Calculated properties

formula; symmetry; case; experiment; method; remark; result
CaZnAgIn; F-43m; same cell size and shape as CaAuAgIn; -; r2SCAN; -; "electronic density of states near the Fermi level (within about 0.2 eV) 0.309 states/eV per atom; average band velocity magnitude at EF 9.361 10⁵ m/s"
Zr2ZnN; R-3m; -; -; r2SCAN; -; Debye temperature ΘD from the average sound velocity 433.6 K
Rb2In2PbSn; P4mm; under +5.4% shear between [001] and [110]; -; PBEsol; -; "strain-induced change in total energy 2.282 meV per atom; shear stress τ 0.392 GPa"
ordered RbNa0.5Li0.5Se; P-4m2; -; -; G0W0+BSE; -; RI at 589 nm (incl. excitons) 2.078
ordered Cd0.25Zn0.75Se0.25Te0.25S0.5; Pmm2; -; -; PET-OMat-S (machine-learned potential); -; "polycrystalline shear modulus in the Voigt-Reuss-Hill approximation 24.22 GPa; E_VRH 63.12 GPa; ν_VRH 0.303; polycrystalline P-wave velocity 4.195 km s⁻¹; transverse elastic wave velocity in the polycrystal 2.231 km s⁻¹; Debye temperature ΘD from the average sound velocity 254.8 K"
K3F2Br; Immm; under uniaxial strain of +4.5% in the [100] direction; -; SG4; without LO-TO splitting; highest optical phonon frequency at Γ 213 cm-1
TaAlB; Cmcm; -; -; PBEsol; doubtful: it relaxed to a cell whose proportions differ from the given one's by over 8%; mean atomic volume 12 Å3/atom
FeCoNi2; P4/mmm; -; -; HSE06; -; total magnetic moment per atom 1.6 Bohr magnetons per atom
TiRhAs; F-43m; -; -; PBEsol; -; calculated band gap 0.8 eV
Cu4ZrTe4; I-42m; on the lattice of Cu4TiTe4; -; r2SCAN; -; "⟨dNN⟩ 2.598 Å; average distance from the Zr site to its 10 nearest neighbors 2.847 Å"
CaAu2Se2; P-3m1; -; -; LDA; -; compression modulus 60 GPa
Ga3BP4; R3m; under uniaxial strain of +2% in the [0001] direction; -; DD-r²SCANH; -; calculated smallest direct gap 1.639 eV
RuCoGaGe; F-43m; -; -; PBEsol; -; "min. optical phonon freq. at Γ (imag. as negative) 186.3 cm-1; electron-phonon coupling parameter 0.182; electronic mean free path at room temperature 12.09 nm"
Sr2Ga2Al; Immm; -; -; HSE12s; -; min. optical phonon freq. at Γ (imag. as negative) 74.22 cm-1
SeOF2; P21/m; -; SeOF2 (Pca21): volume = 16.44 Å³/atom (diffraction); rVV10; -; mean atomic volume 16 Å3/atom
Nb2MoO8; P1; (001) plane strained biaxially by +2.4%; -; r2SCAN; -; "min. optical phonon freq. at Γ (imag. as negative) 63.25 cm-1; mean high-frequency relative permittivity 4.577; zero-frequency electronic refractive index (directional average) 2.139"
Rb2PdS2; Immm; -; -; PBEsol; -; mean atomic volume 26 Å3/atom
TiAgAu; I4mm; -; -; r2SCAN; -; mean atomic volume 17 Å3/atom
Hf3TiZn4; Im-3m; -; -; SevenNet-l3i5 (machine-learned potential); doubtful: the cell and its end members may not have kept one structure; alloy formation enthalpy from the P4/mmm parent compounds TiZn and HfZn 15.65 meV per atom
B3 AlAs; -; under uniaxial strain of +1.5% in the [110] direction; unstrained AlAs (F-43m): volume = 22.67 Å³/atom (diffraction); optB88-vdW; -; mean atomic volume 24 Å3/atom
OsCuAl; P4/nmm; -; -; PBEsol; -; "c33 215.0 GPa; c44 131.7 GPa; ν_VRH 0.281; polycrystalline P-wave velocity 5.337 km s⁻¹; transverse elastic wave velocity in the polycrystal 2.945 km s⁻¹; Debye temperature ΘD from the average sound velocity 415.0 K"
NbPt3; Pm-3m; (001) plane strained biaxially by -0.5%; unstrained NbPt3 (P21/m): volume = 15.35 Å³/atom (diffraction); r2SCAN; -; mean atomic volume 16 Å3/atom
ordered Mg0.2Hg0.4Zn0.4O; R3m; -; -; HLE17; -; hole effective mass (harmonic mean over directions) 0.725 m_0
CeSnO4; P4/mmm; superlattice with 1/1 periodicity; -; LDA; doubtful; hole effective mass (harmonic mean over directions) 1.365 m_0